Within r²SCAN, AuInTe2 (space group I-42m) is found to have an enthalpy of formation of -0.33 eV atom⁻¹.

monoclinic intermetallic Ti3MoAl4 (space group C2, no. 5) was studied in HSE06, where its computed band gap Eg equals 0.00 eV.

orthorhombic SiGeC2 (space group Ama2, no. 40) was studied in r²SCAN, where its mean nearest-neighbour distance of Ge equals 2.069 angstrom.

Within LDA, Ba2SnGeO6 (space group P21) (remark: doubtful: it includes the strain energy of another functional's geometry) is found to have a mixing energy relative to BaGeO3 and BaSnO3 in the P212121 structure of 9.853 meV atom⁻¹.

Within SevenNet-l3i5 (machine-learned potential), Ca2N2S (space group C2/c) (+1.6% uniaxial strain along [010]) is found to have a V/N of 17.6 Å³ per atom.

Within r²SCAN, FeCu2Ga4 (space group I4/mmm) (-3% biaxial strain in the (100) plane) is found to have a V/N of 13.3 Å³ per atom.

Within AM05, trigonal Mg2Cd3HgTe6 (magnesium cadmium mercury telluride) (space group P3m1, no. 156) is found to have a direction-averaged hole mass mh (harmonic mean) of 0.164 m₀.

perovskite YRuO3 (+1.6% equibiaxial strain in (010)) was studied in PBEsol+DMFT, where its computed band gap Eg equals 0.00 eV. When unstrained YRuO3 (Pnma) is measured, the band gap is 0.07 eV (temperature dependence of resistivity).

Within r²SCAN, tetragonal Mg2SnSiN4 (space group I-42m, no. 121) (external pressure of 8 GPa) is found to have a volume change of -4.353 %.

tetragonal Cu2STe (space group I-42d, no. 122) was studied in LDA (remark: doubtful: it relaxed to a cell whose proportions differ from the given one's by over 8%), where its elastic stiffness coefficient c11 equals 86.53 GPa, its elastic stiffness coefficient c12 equals 77.26 GPa, its elastic stiffness coefficient c13 equals 93.72 GPa, its elastic stiffness coefficient c33 equals 109.9 GPa and its elastic stiffness coefficient c44 equals 14.41 GPa.

tetragonal Rb2TeF4Br2 (space group I4/mmm, no. 139) was studied in PBEsol, where its enthalpy of formation equals -2.06 eV atom⁻¹.

monoclinic Ba2TcH7 (barium technetium hydride) (space group Cm, no. 8) was studied in MS-B86bl, where its V/N equals 14.6 Å³ per atom.

Within PBEsol, m-LaNbO4 is found to have an a-axis length of 7.247 angstrom, a lattice parameter b of 11.42 angstrom, a c-axis lattice parameter of 5.156 angstrom, a mass per unit volume of 6.030 g/cm³, an average distance from each atom to its closest neighbor of 1.973 angstrom and a cell angle beta (conventional cell) of 130.2 degrees. In the lab, it shows a = 5.558, b = 11.529, c = 5.201 Å (monoclinic fergusonite, 300 K, I2/a setting, powder XRD, on the paper's own axes) and a density of 5.906 g/cm³ (monoclinic, powder, X-ray density, XRD unit cell).

trigonal KFeO6Cl (space group P312, no. 149) was studied in r2SCAN+rVV10, where its magnetic moment equals 0.22 Bohr magnetons per atom.

orthorhombic intermetallic Cu2Au (space group Immm, no. 71) was studied in LDA, where its mean density of states in a window of roughly ±0.2 eV centred on EF equals 0.276 states/eV per atom and its average Fermi velocity equals 9.965 10⁵ m/s.

Within SevenNet-0 (machine-learned potential), AgCu3Al2 (space group Cmmm) is found to have a compression modulus of 127 GPa.

monoclinic Y2Sc2Se3S (space group Pm, no. 6) (-1% equibiaxial strain in (001)) was studied in PET-OMat-S (machine-learned potential), where its frequency of the lowest Γ-point optical mode (negative values denote imaginary frequencies) equals 95.75 cm⁻¹.

Within r²SCAN, trigonal ScIn2N3 (scandium indium nitride) (space group P-3m1, no. 164) is found to have a V/N of 12.3 Å³ per atom.

monoclinic intermetallic Zr2Co2FeNi (space group C2/m, no. 12) (using the Zr2Co2NiPd cell parameters) was studied in HSE06, where its computed band gap Eg equals 0.00 eV.

PbSe2 (space group I4/mcm) (+1.5% biaxial strain in the (001) plane) was studied in PET-MAD-S 1.6 (machine-learned potential), where its strain energy per atom equals 3.155 meV atom⁻¹ and its average in-plane stress (σxx + σyy)/2 (tensile > 0) equals 1.226 GPa.

Within SevenNet-l3i5 (machine-learned potential), monoclinic Li2SiSeS2 (space group Cc, no. 9) is found to have an enthalpy of formation of -1.00 eV atom⁻¹.

orthorhombic Ga2AlP2As (space group Imm2, no. 44) was studied in LDA (remark: doubtful), where its average electron effective mass equals 0.36 m₀.

monoclinic V2CAsP (space group P2/m, no. 10) was studied in BEEF-vdW, where its enthalpy of formation equals -0.36 eV atom⁻¹.

Within r²SCAN, trigonal CaTlO6I (space group P312, no. 149) is found to have a mass per unit volume of 6.107 g/cm³, an average distance from each atom to its closest neighbor of 1.988 angstrom, an a-axis length of 5.474 angstrom, a c-axis lattice parameter of 4.896 angstrom and a mean Ca-site bond distance (CN = 6) of 2.410 angstrom.

Within r²SCAN, orthorhombic GeSiO4 (space group Cmmm, no. 65) (external pressure of 3 GPa) is found to have a V/N of 8.5 Å³ per atom.

Within HSE06+D3, beta-GaS (space group P63/mmc) is found to have a V/N of 22.0 Å³ per atom. Measurements on it find a volume of 21.57 Å³/atom (diffraction).

CaNi4S4O4 (space group C2/m) was studied in rev-vdW-DF2 (remark: doubtful: it includes the strain energy of another functional's geometry), where its enthalpy of formation equals -0.92 eV atom⁻¹.

Zn6SSeTe4 (space group P3m1) was studied in MN15, where its computed minimum direct band gap equals 2.706 eV.

Within AM05, orthorhombic HfSnS2Se2 (space group Imm2, no. 44) (remark: doubtful: it includes the strain energy of another functional's geometry) is found to have an enthalpy of formation of -0.83 eV atom⁻¹.

BaMgS2O8 (space group R-3) was studied in r²SCAN, where its frequency of the lowest Γ-point optical mode (negative values denote imaginary frequencies) equals 97.20 cm⁻¹, its average ε∞ equals 2.635, its zero-frequency electronic refractive index (directional average) equals 1.623 and its birefringence (ne − no) equals -0.029.

Within r²SCAN, trigonal Rh3Ag2Sb (rhodium silver antimonide) (space group P-3m1, no. 164) is found to have a mass per unit volume of 11.32 g/cm³, an average distance from each atom to its closest neighbor of 2.694 angstrom, an a-axis length of 4.469 angstrom, a c-axis lattice parameter of 5.478 angstrom and a mean Ag-site bond distance (CN = 14) of 2.916 angstrom.

Na2HgSnSSe3 (space group Cm) was studied in r²SCAN, where its computed band gap Eg equals 1.04 eV.